When Sr₂MnAs₂ (space group #72) is calculated with r²SCAN+rVV10, the heat of formation is -1.2 eV atom⁻¹.
We ran an optimally tuned hybrid (PBE-based) on BaCa₂In₆O₁₂ (space group #174) and found that its tuned short-range Fock exchange fraction α is 23.5 % and its spatial spread of the Wannier orbital on which the hybrid functional is tuned is 1.39 Å².
We ran DFT-r2SCAN on the VCrSi₄ (22-1) surface (space group #3) and found that its surface energy σ is 2.0 J m⁻².
We ran DFT-r2SCAN on Zr₅Pb₃ (space group #193) and found that its bulk modulus is 105 GPa.
We ran DFT-r2SCAN on the hexagonal LuSi₂ (10-11) surface (remark: on (10−11), N next to Lu, H to Lu and Si) and found that its activation barrier E_a for NH₃(ads) dissociation calculated with the r2SCAN functional is 1.40 eV, its E_a(NH₃(g) dissociative adsorption, r2SCAN) is 0.42 eV and its NH₃ dissociation TS energy (r2SCAN) is 0.416 eV.
In the lab, ZnSnP2 (I-42d) shows an ionisation energy of 5.2 eV. When the ordered chalcopyrite ZnSnP₂ (110) surface is calculated with r²SCAN+rVV10, the ionisation energy is 5.4 eV.
When Nb₅Se₂ (space group #139) (scheme: MBD-FI, parts: layers) is calculated with HSE06+TS (on r²SCAN+rVV10's structures), the HSE06+TS exfoliation energy is 82.37 meV Å⁻².
When the CaLa₂Cu₂Pb₂As₄ (0001) surface (space group #164) is calculated with DFT-r2SCAN, the surface energy σ is 0.1 J m⁻².